Simulation summary

| Crystal | Space group | Case | Theory | Remark | Result | experiment |
|---|---|---|---|---|---|---|
| CuI (copper iodide) | P3m1, No. 156 | - | TPSS | doubtful: it includes the strain energy of another functional's geometry | energy relative to wurtzite -30.10 meV/atom | - |
| HfZr₃Se₈ (hafnium zirconium selenide) | P1, No. 1 | - | MACE-MPA-0 (machine-learned potential) | - | mean atomic volume 23.4 Å³ per atom | - |
| Au₃Cu intermetallic | Pm-3m, No. 221 | +1.5% equibiaxial strain in (001), other strain components zero | GGA-PBE | doubtful | near-Fermi-level density of states (DOS, window half-width ≈ 0.2 eV) 0.272 states/eV per atom; energy difference ΔE with respect to the unstrained lattice 6.217 meV/atom | - |
| MgCdZnO₃ (magnesium cadmium zinc oxide) | Cm, No. 8 | +3% equibiaxial strain in (001), other strain components zero | GGA-PBE | - | ⟨d_NN⟩ 2.067 angstrom; shortest center-to-vertex distance in the Zn coordination polyhedron 2.016 angstrom; d_max from Zn to its first coordination shell 2.094 angstrom | - |
| wurtzite GaN | P63mc | +1.6% biaxial strain in the (11-20) plane | GGA-PBEsol | - | mean atomic volume 11.6 Å³ per atom | unstrained GaN (P63mc): volume = 11.52 Å³/atom (diffraction) |
| Bi₂O₃ (bismuth oxide) | P-4b2, No. 117 | - | MS2 | doubtful: it includes the strain energy of another functional's geometry | structural energy difference relative to the P21/c form 264.2 meV/atom | - |
| Pb₂HfSnO₆ (lead hafnium tin oxide) | I4/m, No. 87 | - | SevenNet-l3i5 (machine-learned potential) | - | min. optical phonon freq. at Γ (imag. as negative) -73.74 cm^-1 | - |
| Sc₃GaO₆ (scandium gallium oxide) | R3, No. 146 | - | DFT-LDA | - | conduction-band effective mass 0.78 m_0 | - |
| MnFePt6 | P4/mmm | -1.6% biaxial strain in the (100) plane | SCAN | - | near-Fermi-level density of states (DOS, window half-width ≈ 0.2 eV) 0.589 states/eV per atom; DOS spin polarization near E_F 9.18 %; max. atomic spin moment m_s 4.040 Bohr magnetons | - |
| Ge₃O₈Si | C2/m, No. 12 | - | GW (G0W0@PBE) | - | calculated direct band gap 4.587 eV | - |
| BiGaIn₂P₂ | P3m1, No. 156 | (0001) biaxial strain, ε = -0.5% | DFT-LDA | - | near-Fermi-level density of states (DOS, window half-width ≈ 0.2 eV) 0.032 states/eV per atom; energy difference ΔE with respect to the unstrained lattice 0.545 meV/atom; mean in-plane normal stress in the tension-positive convention -0.670 GPa | - |
| ZnCdSi (zinc cadmium silicide) | Fmmm, No. 69 | - | AM05 | - | near-Fermi-level density of states (DOS, window half-width ≈ 0.2 eV) 0.424 states/eV per atom | - |
| CdCu3S3Se | Amm2 | - | PET-MAD-S 1.6 (machine-learned potential) | - | mean atomic volume 19.6 Å³ per atom | - |
| VTaC2 | I41/amd | - | GGA-PBEsol | - | calculated band gap 0.00 eV | - |
| MoSe₂Te₂Ti | P3m1, No. 156 | with the lattice vectors of WMoSe₂Te₂ | PBE+D3(BJ) | - | near-Fermi-level density of states (DOS, window half-width ≈ 0.2 eV) 0.423 states/eV per atom | - |
| CdS | I-4m2 | on the lattice of MnS | HSE | - | calculated band gap 2.50 eV | unstrained CdS (hexagonal (greenockite)): band gap = 2.42 eV (direct) |
| Pt | Fm-3m | - | AM05 | - | elastic stiffness coefficient c44 78.02 GPa | C44 = 73.4 GPa (single crystal, 300 K, inelastic X-ray scattering) |
| Li₂AgSn intermetallic | F-43m, No. 216 | - | GGA-PBEsol | - | lattice constant a 6.490 angstrom; density 5.843 g/cm^3; ⟨d_NN⟩ 2.810 angstrom; shortest center-to-vertex distance in the Ag coordination polyhedron 2.810 angstrom; d_max from Ag to its first coordination shell 2.810 angstrom | a = 6.552 Å (Li2EX series) |
| Cu2NF | P-4m2 | +1.2% uniaxial strain along [110] | DFT-LDA | - | near-Fermi-level density of states (DOS, window half-width ≈ 0.2 eV) 0.329 states/eV per atom; mean Fermi speed 3.504 10⁵ m/s | - |
| Ge₂SSe | P4/mmm, No. 123 | - | rev-vdW-DF2 | - | E_f -0.28 eV atom⁻¹ | - |
| AlBN₃Y | P3m1, No. 156 | - | PET-OMat-S (machine-learned potential) | - | mean atomic volume 11.5 Å³ per atom | - |
| As₂Fe₂NiO₈ | P2₁/c, No. 14 | - | r²SCAN | - | magnetization M 0.00 μB/atom | - |
| NaLaSn₂O₆ (sodium lanthanum tin oxide) | I-42m, No. 121 | +2% equibiaxial strain in (110), other strain components zero | GGA-PBEsol | doubtful | energy difference ΔE with respect to the unstrained lattice 10.63 meV/atom | - |
| TiCrC₂ (titanium chromium carbide) | P4/mmm, No. 123 | - | SevenNet-0 (machine-learned potential) | - | mean atomic volume 9.3 Å³ per atom | - |
| CdGeO3 | R-3c | - | MACE-MPA-0 (machine-learned potential) | - | isotropic shear modulus μ (Hill approximation) 78.93 GPa; E_VRH 206.2 GPa; elastic stiffness coefficient c11 321.8 GPa; elastic stiffness coefficient c12 152.8 GPa; elastic stiffness coefficient c13 92.40 GPa; elastic stiffness coefficient c33 288.6 GPa | - |
| BaPt₂Te₃ (barium platinum telluride) | P4₁2₁2, No. 92 | - | DFT-LDA | doubtful | direction-averaged hole mass m_h (harmonic mean) 1.937 m_0 | - |
| ScAl₃O₆ (scandium aluminum oxide) | R3, No. 146 | (0001) biaxial strain, ε = -1.5% | rSCAN | - | conduction-band effective mass 2.60 m_0 | - |
| NaO₉Sb₃ | P6/mmm, No. 191 | - | GGA-PBEsol | doubtful | near-Fermi-level density of states (DOS, window half-width ≈ 0.4 eV) 0.509 states/eV per atom | - |
| zinc-blende HgTe | - | - | PET-OMAD-S (machine-learned potential) | - | E_f -0.13 eV atom⁻¹ | formation enthalpy = -7.6 kcal/mol (298 K) |
| BaOSe | Cc, No. 9 | - | MACE-MPA-0 (machine-learned potential) | doubtful: it relaxed to a cell whose proportions differ from the given one's by over 8% | min. optical phonon freq. at Γ (imag. as negative) 62.34 cm^-1 | - |
| In3PAs2 | I-4m2 | - | SevenNet-l3i5 (machine-learned potential) | - | mean atomic volume 28.6 Å³ per atom | - |
| GeO₆Si₂ | C2, No. 5 | (001) biaxial strain, ε = +1% | GGA-PBEsol | - | mean atomic volume 13.3 Å³ per atom | - |